DFT results

Compound & Symmetry & Case & Functional & Calculated band-gap energy [eV] & experiment \\
\hline
TaF$_{4}$ & I4/mmm & -2% biaxial strain in the (001) plane & HSE06+D3(BJ) & 0.00 & - \\
ilmenite-type SnZnO$_{3}$ & R$\bar{3}$ & -3% biaxial strain in the (0001) plane & DFT-LDA & 1.72 & unstrained SnZnO3 (R-3): optical gap = 3.7 eV (at an unstated temperature, by optical absorption) \\
Fe5Sn & P-3m1 & - & HSE & 0.00 & - \\
BP & P63/mmc & at 2 GPa & HSE & 0.00 & BP (F-43m) at ambient pressure: band gap = 2.0 eV (298 K) \\
HfPbO$_{3}$ & Ima2 & - & HSE & 3.29 & HfPbO3 (perovskite, Pbam): band gap = 3.4 eV (optical measurement) \\
B$_{4}$PN$_{3}$ & Imm2 & - & GW (G0W0@HSE06) & 2.91 & - \\
GaNaO$_{2}$ & R$\bar{3}$m & +1% biaxial strain in the (0001) plane & r2SCAN+rVV10 & 3.94 & - \\
AlIn$_{3}$N$_{4}$ & Pm & - & RS-DDH & 1.43 & - \\